Simulation summary

| compound | symmetry | case | measured | theory | remark | result |
|---|---|---|---|---|---|---|
| elpasolite Cs$_2$NaLuF$_6$ | - | - | - | r²SCAN | - | calculated lowest direct bandgap 7.021 eV |
| In$_3$BP$_2$As$_2$ | Amm2 | - | - | PBEsol | - | ΔH$_f$ 0.06 eV per atom |
| ScZrTi$_2$Bi$_2$ | I4mm | - | - | LDA (VWN) | - | electronic density of states near the Fermi level (within about 0.2 eV) 0.886 states/eV per atom |
| CsNa$_2$LaCl$_6$ | R3 | - | - | HISS | - | bulk modulus B$_0$ 14 GPa |
| Li$_2$HgPbO$_4$ | I$\bar{4}$2m | - | - | PBEsol | - | elastic stiffness coefficient c$_{33}$ 42.69 GPa; elastic stiffness coefficient c$_{44}$ 24.31 GPa; ν (Hill average) 0.358; longitudinal wave velocity of the polycrystalline aggregate 3.146 km/s; aggregate shear-wave velocity V$_S$ 1.478 km/s; Debye temperature derived from elastic moduli 209.8 K |
| ordered W$_{0.5}$Mo$_{0.5}$Pt | Pmmm | - | - | PBEsol | without LO-TO splitting | maximum zone-center phonon frequency (no LO-TO splitting) 202 cm-1 |
| ordered Cd$_{0.4}$Zn$_{0.6}$S$_{0.4}$Te$_{0.6}$ | R3m | - | - | PET-MAD-S 1.6 (machine-learned potential) | without LO-TO splitting | maximum zone-center phonon frequency (no LO-TO splitting) 311 cm-1 |
| Nb$_5$Si | Cmmm | - | - | r2SCAN+SOC | - | electronic density of states near the Fermi level (within about 0.2 eV) 0.751 states/eV per atom |
| TaTiSi2C4 | P3m1 | - | - | r²SCAN | - | density ρ 5.747 g/cc; mean nearest-neighbor separation 1.940 Å; unit cell dimension a 3.215 Å; c 10.75 Å; mean distance between the tantalum site and the 4 closest atoms 2.054 Å |
| wurtzite boron nitride | - | +1% (11$\bar{2}$0) biaxial strain | BN (hexagonal (layered), P63/mmc): smallest direct gap = 6.42 eV (film, 300 K, photocurrent excitation spectroscopy) | HSE06 | - | calculated lowest direct bandgap 9.804 eV |
| In5As4Sb | I-4m2 | +2.4% uniaxial strain along [001] | - | PBEsol | without LO-TO splitting | maximum zone-center phonon frequency (no LO-TO splitting) 217 cm-1 |
| TaCuGe2 | P4/nmm | - | - | r2SCAN+SOC | - | ΔH$_f$ -0.15 eV per atom |
| CaTaGe | P4/nmm | - | - | r²SCAN | - | ρλ product along [001] 54.51 10⁻¹⁶ Ω m² |
| scheelite lanthanum orthoniobate | - | uniaxial strain ε = +1.5% along [001] | unstrained LaNbO4 (monoclinic fergusonite, C2/c): band gap = 4.35 eV (powder, UV-vis diffuse reflectance) | GW (G0W0 from HSE06) | - | calculated electronic band gap 6.57 eV |
| ordered Li$_{0.5}$Na$_{0.5}$AlS$_2$ | I$\bar{4}$ | - | - | G0W0+BSE | - | n(589 nm) with excitonic effects 2.146 |
| TiMoZn$_4$ | F$\bar{4}$3m | - | - | PBEsol | - | ΔH$_f$ -0.13 eV per atom |
| chalcopyrite magnesium silicon diphosphide | - | - | - | PBEsol | - | average κ$_L$ at 300 K 17.63 W/m·K; phonon thermal conductivity κ$_{ph}$ in the plane normal to c at 300 K 18.11 W/m·K; phonon thermal conductivity along the c-axis at 300 K 16.67 W/m·K; average lattice thermal conductivity of the isotopically pure crystal at 300 K 17.98 W/m·K |
| TaW$_5$ | Cmmm | at 3 GPa | - | r²SCAN | - | electronic density of states near the Fermi level (within about 0.2 eV) 0.341 states/eV per atom |
| In4SbPBi2 | I-4 | +1% biaxial strain in the (001) plane | - | MACE-MPA-0 (machine-learned potential) | without LO-TO splitting | maximum zone-center phonon frequency (no LO-TO splitting) 266 cm-1 |
| PdSi$_2$P$_3$ | Imm2 | - | - | optPBE-vdW | doubtful: it includes the strain energy of another functional's geometry | ΔH$_f$ -0.24 eV per atom |
| BaCu$_2$As$_2$ | P4/mmm | keeping the BaPd$_2$As$_2$ lattice | - | WC | - | calculated electronic band gap 0.00 eV |
| ordered BaGa$_{0.5}$Al$_{0.5}$ | R3m | +4.5% (0001) biaxial strain, out-of-plane dimension fixed | - | LDA | - | electronic density of states near the Fermi level (within about 0.2 eV) 0.811 states/eV per atom; avg. Fermi velocity v$_F$ 2.384 10⁵ m/s; E$_{strained}$ − E$_{unstrained}$ 30.88 meV atom⁻¹; average in-plane normal stress (+ tensile, − compressive) 2.619 GPa |
| Ca$_6$Mg$_2$C | Fm$\bar{3}$m | - | - | PBEsol | - | longitudinal wave velocity of the polycrystalline aggregate 4.854 km/s; aggregate shear-wave velocity V$_S$ 2.647 km/s; Debye temperature derived from elastic moduli 279.2 K |
| CdTe | Pmmn | - | CdTe (F-43m): thermal conductivity = 0.06 W/(cm K) (300 K) | r²SCAN | - | lowest q = 0 optical phonon frequency ν$_{opt}$ (minus sign if imaginary) 22.62 cm-1; average κ$_L$ at 300 K 1.084 W/m·K; average lattice thermal conductivity of the isotopically pure crystal at 300 K 1.090 W/m·K |
| Li2TlAlSe4 | I-4 | - | - | PET-OMAD-S (machine-learned potential) | - | ΔH$_f$ -0.82 eV per atom |
| WPt$_5$ | P$\bar{6}$2m | at 4.5 GPa | - | LDA | - | average volume per atom 14.5 Å³ per atom |
| Cs$_2$Ag$_2$TiS$_4$ | C222 | - | Cs2Ag2TiS4 (P42/mcm): optical gap = 2.44 eV (at an unstated temperature, from optical measurements) | HSE12s+SOC | - | calculated electronic band gap 2.56 eV |
| 3R-MoSe2 | R3m | -2% uniaxial strain along [11-20] | - | rVV10 | - | lowest q = 0 optical phonon frequency ν$_{opt}$ (minus sign if imaginary) 157.9 cm-1 |
| ilmenite-type ZnTiO3 | R-3 | -1.2% biaxial strain in the (0001) plane | unstrained ZnTiO3 (R-3): static permittivity = 19 (ceramic, at 10 GHz) | SG4 | - | static dielectric constant κ 24.0 |
| LiScIrAs | F-43m | - | - | MACE-MPA-0 (machine-learned potential) | - | ΔH$_f$ -0.71 eV per atom |
| CaAuInGa | C2/m | - | - | r²SCAN | - | minimum distance from Ga to its nearest neighbors 2.683 Å; d$_{max}$ from Ga to its first coordination shell 3.063 Å |
| kesterite Cu$_2$NiGeS$_4$ | - | - | - | vdW-DF-cx | doubtful: it includes the strain energy of another functional's geometry | ΔH$_f$ -0.40 eV per atom |